Simulation summary

triclinic Cs2AlGaC4O12 (P-1), uniaxial [100] strain of +2%, laterally clamped; mBJ; onset of strong absorption (10 per μm) 7.284 eV; reflectance at 589 nm 4.615 %; refractive index at 589 nm 1.547; extinction coefficient at 589 nm 0.000; refractive index at 193 nm 1.746; extinction coefficient at 193 nm 0.004
trigonal CaRhO6Br (P312), +1.2% biaxial strain parallel to (0001); HSE06; volume 12.3 Å³/atom
cubic LiVPtZn (F-43m); N12 (remark: without LO-TO splitting); highest zone-center phonon frequency 473 cm-1
rhombohedral HfTi3CrC5 (R3m); r²SCAN; lattice constant a 3.079 Å; lattice constant c 37.38 Å; density 7.048 g/cm³; mean distance to the nearest neighbour 2.155 Å; shortest distance from Ti to its first shell of neighbours 2.167 Å; longest distance from Ti to its first shell of neighbours 2.175 Å
monoclinic V3Ru2 (C2/m); PBEsol; bulk modulus 263 GPa
NbRh7 (Fm-3m); MACE-MPA-0 (machine-learned potential); formation energy -0.24 eV/atom
tetragonal Ir2GeSi (P4/nmm); r²SCAN; density of states within about 0.2 eV of the Fermi level 0.639 states/eV per atom
ScPt6Ag (P4/mmm); PBEsol; lowest optical phonon at the zone centre (negative if imaginary) 80.54 cm⁻¹
orthorhombic W4Ru3Al (Pmmm); r²SCAN; density of states within about 0.2 eV of the Fermi level 1.073 states/eV per atom
tetragonal In2AsSb2P5 (I-4m2); HSE06; calculated band gap 0.00 eV
hexagonal Sr2PtCu (P63/mmc), -1.5% biaxial strain parallel to (0001); CHGNet 0.3.0 (machine-learned potential); energy relative to the unstrained cell 3.338 meV/atom; mean in-plane stress, positive in tension -1.106 GPa
triclinic C10H10Cl2HgN6O2 (P-1), under 6 GPa; SCAN+rVV10; calculated smallest direct gap 1.988 eV
Ti2FeCo2 (Immm); SevenNet-l3i5 (machine-learned potential); volume 13.6 Å³/atom
trigonal In4Al2N3As3 (P3m1); rSCAN; density of states within about 0.4 eV of the Fermi level 0.109 states/eV per atom
rhombohedral Sc4SSeTe4 (R3m); rev-vdW-DF2; formation energy -1.39 eV/atom
cubic SnSTe (F-43m); r²SCAN; density of states within about 0.4 eV of the Fermi level 0.269 states/eV per atom; shear modulus (Hill average) 17.53 GPa; Young's modulus (Hill average) 45.10 GPa; elastic constant C11 54.26 GPa; elastic constant C12 25.69 GPa; elastic constant C44 20.10 GPa
Nb3TaRu4 (P4/mmm); r²SCAN; density of states within about 0.2 eV of the Fermi level 0.832 states/eV per atom; shear modulus (Hill average) 81.52 GPa; Young's modulus (Hill average) 219.9 GPa; elastic constant C11 421.1 GPa; elastic constant C12 138.4 GPa; elastic constant C13 175.5 GPa
orthorhombic Hg6ZnCd5Se4Te8 (Fmm2), under +2.4% shear between [100] and [010]; Stillinger-Weber (force field); energy relative to the unstrained cell 0.864 meV/atom; shear stress 0.368 GPa
V2Pt3Zn (P4/mmm); PET-OMat-S (machine-learned potential); bulk modulus 205 GPa
cubic Fe3Ge (Pm-3m); SCAN+rVV10; volume 12.0 Å³/atom; vs experiment: Fe3Ge (P63/mmc): volume = 12.21 Å³/atom (diffraction)
rhombohedral AgCu6 (R-3m); LDA; formation energy 0.09 eV/atom
hexagonal Ti2Sn (P63/mmc); SCAN (remark: doubtful: the average over energy may be far from the value at the Fermi level itself, and can even change the other way); density of states within about 0.2 eV of the Fermi level 0.508 states/eV per atom
tetragonal Mn3CoNi12 (P4/mmm); PBEsol; volume 10.7 Å³/atom
Sc2MoO6 (I-42m); PET-OMAD-S (machine-learned potential) (remark: without LO-TO splitting); highest zone-center phonon frequency 940 cm-1
monoclinic silicon(IV) selenide (P21/c); GW (G0W0 from r2SCAN); calculated smallest direct gap 3.840 eV
CsKAl2Pb2 (P4mm); PET-MAD-S 1.6 (machine-learned potential); elastic constant C44 1.65 GPa; Poisson's ratio (Hill average) 0.244
Co3Ni4 (I4/mmm), at 6 GPa; PET-OMat-S (machine-learned potential); volume 10.4 Å³/atom
CaPd5AlGa (Cmcm); r²SCAN; volume 15.8 Å³/atom
ScGeBiTe4, 2D sheet, ε_biax = +0.75% in plane; PBEsol (remark: doubtful); electron affinity 4.86 eV
orthorhombic C5H3Br2N (Fmm2); HSE06+D3(BJ); formation energy -0.01 eV/atom
tetragonal Cs2SCl2Br4 (I4/mmm); PET-MAD-S 1.6 (machine-learned potential); formation energy -1.15 eV/atom
tetragonal cesium metaniobate (P4mm); PBEsol; volume 17.6 Å³/atom; vs experiment: CsNbO3 (P21/c): volume = 18.67 Å³/atom (diffraction)